DFT results

cubic boron phosphide, biaxially strained by -3% in the (111) plane; PBE+D3(BJ); calculated minimum direct band gap: 2.936 eV; vs experimental value: BP (F-43m): smallest direct gap = 4.25 eV (film, photo- and electroreflectance)
KLaS2 (space group R-3m); DFT-PBEsol; calculated minimum direct band gap: 2.760 eV
barium hydride iodide (BaHI) (space group No. 129); PBE+D3(BJ); calculated minimum direct band gap: 3.186 eV
zinc-blende ZnSe (space group F-43m); DFT-HSE06; calculated minimum direct band gap: 2.502 eV; vs experimental value: band gap = 2.7 eV (zincblende, 298 K)
ZnNaP (space group No. 129); DFT-PBEsol; calculated minimum direct band gap: 0.864 eV
zirconium dioxide (ZrO$_2$) (space group No. 137), under biaxial strain of +3% in the (001) plane, other dimensions fixed; GW (G₀W₀@PBE); calculated minimum direct band gap: 5.066 eV; vs experimental value: ZrO2 (tetragonal, P42/nmc): smallest direct gap = 5.87 eV (film, nanostructure, 5 nm layers in Al2O3 nanolaminate, Al2O3 absorption subtracted, optical transmission and reflection)
otavite (cadmium carbonate), uniaxial [0001] strain of +1.5%, laterally clamped; DFT-HSE06; calculated minimum direct band gap: 5.580 eV
B1 strontium sulfide; DFT-PBE; calculated minimum direct band gap: 2.982 eV; vs experimental value: smallest direct gap = 4.83 eV (NaCl structure, 2 K, at X)
c-boron nitride; SCAN; calculated minimum direct band gap: 9.528 eV; vs experimental value: BN (hexagonal layered, P63/mmc): smallest direct gap = 6.36 eV (film, 300 K, photocurrent excitation spectroscopy)
antifluorite lithium oxide; RPBE; calculated minimum direct band gap: 4.845 eV
antifluorite sodium telluride, uniaxial [110] strain of -1.6%; GW (G₀W₀@PBE); calculated minimum direct band gap: 3.487 eV
CuAu-ordered Ga$_2$PAs, biaxially strained by +2.25% in the (001) plane; GW (G₀W₀@PBE); calculated minimum direct band gap: 1.488 eV; vs experimental value: GaP0.5As0.5 (alloy, F-43m): smallest direct gap = 2.04 eV (polycrystal, 1e+17 carriers per cm³, 300 K, electroreflectance)
KO$_3$Br (space group No. 160); HSE06@PBE; calculated minimum direct band gap: 5.009 eV
cubic KTO, biaxially strained by +2.4% in the (001) plane; DFT-PBEsol; calculated minimum direct band gap: 2.585 eV; vs experimental value: unstrained KTaO3 (Pm-3m): smallest direct gap = 4.35 eV (single crystal, spectroscopic ellipsometry)
AlBAs$_2$ (space group No. 115), under 6 GPa pressure; DFT (LDA); calculated minimum direct band gap: 0.533 eV
ZnCdSe$_2$ (space group No. 115); DFT-HSE06; calculated minimum direct band gap: 1.544 eV; vs experimental value: ZnCdSe2 (alloy, F-43m): band gap = 2.1 eV (experimental value quoted from Adachi's 2009 compilation)